DFT results

Calculations on ordered Ge0.5Sn0.5O2 (P21/c) (-0.8% biaxial strain parallel to (001)) with rigid-ion Morse (force field) yield a volume of 10.5 Å³/atom.
Calculations on CdCu2 (I4/mmm) with DFT-PBEsol yield a volume of 14.1 Å³/atom.
With MACE-MPA-0 (machine-learned potential), we obtain for LuNi2B2C (I4/mmm) (-0.75% uniaxial strain parallel to [110]) a volume of 10.5 Å³/atom.
Calculations on ScAl2InO6 (R3) (with the lattice vectors of ScInGa2O6) with DFT-PBE yield an average distance from each atom to its closest neighbor of 1.980 Å and an average Al-site bond length (6 nearest neighbors) of 2.025 Å.
Calculations on ZnLaScO4 (I4mm) with DFT-r2SCAN yield a theoretical band gap Eg of 0.78 eV.
Calculations on Ag3In4Bi (Pm) with PET-OMat-S (machine-learned potential) yield a bulk modulus K of 44 GPa.
Calculations on Ta2W3CN4 (Amm2) with DFT-PBEsol yield a D_calc of 15.77 g/cm³, an average distance from each atom to its closest neighbor of 2.190 Å, a length of lattice vector a of 2.852 Å, a unit-cell edge length b of 2.893 Å, a lattice parameter c of 25.05 Å and an average W-site bond length (6 nearest neighbors) of 2.188 Å.
With revPBE+D3, we obtain for In (Pm-3m) an electronic density of states near the Fermi level (within about 0.2 eV) of 0.566 states/eV per atom, a ⟨vF⟩ of 12.99 10⁵ m/s, a second-order elastic constant C11 of 72.56 GPa, a second-order elastic constant C12 of 10.59 GPa and a second-order elastic constant C44 of -5.89 GPa.
Calculations on AlB3N4 (Pmm2) with GFN1-xTB (tight binding) (remark: doubtful: it relaxed to a cell whose proportions differ from the given one's by over 8%) yield a volume of 11.5 Å³/atom.
Calculations on HfNbCN (P3m1) with PET-OMat-S (machine-learned potential) yield a volume of 11.9 Å³/atom.
With EAM (force field), we obtain for MoAg6 (Fm-3m) (-1.5% uniaxial strain parallel to [111]) a volume of 18.9 Å³/atom.
Calculations on Bi3SbO7 (P-1) with DFT-PBEsol (remark: doubtful: it includes the strain energy of another functional's geometry) yield an E_form of -1.33 eV atom⁻¹.
Calculations on cubic GaN with MACE-MPA-0 (machine-learned potential) yield a volume of 11.7 Å³/atom. Measurements on GaN (P63mc) find a volume of 11.52 Å³/atom (diffraction).
Calculations on MgO (Pm-3n) with MACE-MPA-0 (machine-learned potential) yield an E_form of -2.70 eV atom⁻¹. In experiments on MgO (Fm-3m), the formation enthalpy is -601.7 kJ/mol, or -3.1181 eV/atom (298 K, coarse-crystalline).
With PET-OMat-S (machine-learned potential), we obtain for InGaAlP3 (P3m1) (+2% biaxial strain parallel to (10-10)) a volume of 23.3 Å³/atom.
Calculations on LuTaO4 (Pmn21) (with the lattice vectors of ScTaO4) with DFT-PBE yield an electron band mass of 1.04 m₀.
Calculations on ordered Mg0.625Zn0.375Se0.75Te0.25 (P1) (ordered P1 structure with 50% unlike-atom pairs) with revPBE (remark: doubtful: it includes the strain energy of another functional's geometry) yield a relative energy vs. the P1 ordering with 58% heteroatomic pairs of 11.28 meV per atom.
With DFT-PBE, we obtain for MgMnTi2O6 (R3) an E_form of -2.71 eV atom⁻¹.
Calculations on ordered Ge1.5Si1.5N4 (R-3m) with DFT-PBEsol yield a mh* (harmonic average over directions) of 0.815 m₀, a G_Hill of 205.4 GPa, a Hill-averaged Young's modulus of 490.6 GPa, a second-order elastic constant C11 of 584.6 GPa and a second-order elastic constant C12 of 128.9 GPa.
With PET-OMAD-S (machine-learned potential), we obtain for Ta5WN6 (Cm) a bulk modulus K of 308 GPa.
With DFT (LDA), we obtain for ZrSiO4 (Cmmm) a theoretical band gap Eg of 1.29 eV. In the lab, ZrSiO4 (amorphous) shows a band gap of 6.0 eV.
With TASK, we obtain for MgZn2Se3 (P3m1) a theoretical band gap Eg of 3.18 eV.
With DFT-PBE, we obtain for TaSiC2 (P63mc) an electronic density of states near the Fermi level (within about 0.2 eV) of 0.356 states/eV per atom.
With DFT-PBE, we obtain for Pd2MnNiO4 (C2/m) (with the lattice vectors of Pd2CoNiO4) (remark: doubtful) a maximum site-projected spin moment of 2.697 μB.